Simulation summary

## MnFe2Si (space group Fm-3m)
optPBE-vdW results
magnetization M: 0.8 μ_B/atom
observed: saturation moment per atom 0.525 μB (magnetization)

## MoPtAu (space group Cmmm), lattice fixed to that of MoPdPt
GGA-PBEsol results
N(E) within ~0.2 eV of EF: 0.677 states/eV per atom
Voigt–Reuss–Hill shear modulus: 115.4 GPa
Young's modulus (Voigt–Reuss–Hill average): 309.1 GPa
Poisson's ratio (Voigt–Reuss–Hill average): 0.340
vL (polycrystal): 5.099 km s⁻¹
speed of sound (shear waves, polycrystal): 2.513 km s⁻¹

## CoPtPd5 (space group R3m)
r²SCAN results
calculated density: 12.86 g cm⁻³
average distance from each atom to its closest neighbor: 2.674 angstrom
unit-cell parameter a: 2.735 angstrom
lattice parameter c: 47.00 angstrom
⟨d⟩ from the Pd site to its 12 NNs: 2.746 angstrom

## NiRu2Cu5 (space group Pmmm)
PET-OMat-S (machine-learned potential) results
B0: 178 GPa

## AlIn3S4 (space group C2/m), Cm order with 50% unlike pairs
GGA-PBEsol results
calculated density: 4.605 g cm⁻³
average distance from each atom to its closest neighbor: 2.410 angstrom
unit-cell parameter a: 8.905 angstrom
lattice parameter b: 7.750 angstrom
lattice parameter c: 11.34 angstrom
conventional unit cell angle β: 113.0 deg

## Sr2AuP (space group R3m)
GGA-PBEsol results
lowest zone-center optical phonon frequency (negative if imaginary): 60.46 cm-1

## Ca5Pt2Sn (space group I4/mcm), lattice fixed to that of Sr5Pt2Sn
SevenNet-l3i5 (machine-learned potential) results
second-order elastic constant C44: 6.10 GPa
Poisson's ratio (Voigt–Reuss–Hill average): 0.267
vL (polycrystal): 2.391 km s⁻¹
speed of sound (shear waves, polycrystal): 1.349 km s⁻¹
Debye temperature from elastic constants: 138.9 K

## Na5HF4 (space group C2/m)
GGA-PBEsol results
V/N: 13 Å3/atom

## RbGaHf2O6 (space group P4/mmm)
MACE-MPA-0+D3(BJ) (machine-learned potential) results
V/N: 15 Å3/atom

## Rb2GeBr2I2 (space group I4/mmm)
LAK results
V/N: 40 Å3/atom

## Cu2HgSnSTe3 (space group Cm), +3% uniaxial strain along [010]
LDA results
calculated band-gap energy: 0.0 eV

## Li4Si2S5O (space group Cm)
r²SCAN results
V/N: 18 Å3/atom

## Ti7Mo (space group P4/mmm)
MS0 results
N(E) within ~0.2 eV of EF: 1.772 states/eV per atom

## Ag5PdSn2 (space group R3m)
GGA-PBEsol results
V/N: 18 Å3/atom

## UPt4B (space group P6/mmm), (11-20) biaxial strain, ε∥ = +1.5%, ε⊥ = 0
PBEsol+SOC results
magnetization M: 0.3 μ_B/atom

## TaNi4 (space group R-3m)
BEEF-vdW results
calculated band-gap energy: 0.0 eV